DFT results

Experiment gives unstrained CoPt3 (Pm-3m) an ordered moment of 1.64 μB (for Co, polarized neutron diffraction).
Task: estimate the r²SCAN+SOC result for cubic CoPt<sub>3</sub> (Pm-3m) (-1.5% biaxial strain parallel to (001)) (remark: doubtful: the run may have ended in a false, metastable or unconverged electronic or spin state).
Answer: density of electronic states g(E) within roughly 0.2 eV on either side of the Fermi level 1.067 states/eV per atom, maximum local spin moment 2.277 μ_B and maximum absolute m<sub>orb</sub> over all atomic sites 0.099 μ_B

Task: estimate the vdW-DF3-opt2 result for tetragonal CsIn<sub>4</sub>Br<sub>5</sub> (I4/m).
Answer: calculated minimum direct band gap 1.866 eV

Task: estimate the vdW-DF-cx result for orthorhombic MgIr<sub>3</sub> (Imm2) (-1.5% biaxial strain parallel to (001)).
Answer: cell volume per atom 14.1 A^3/atom

Q: What does M06-2X give for orthorhombic Al<sub>5</sub>P<sub>2</sub>As<sub>2</sub>Sb (Imm2) (under 2 GPa pressure)?
A: The calculated minimum direct band gap is 3.751 eV.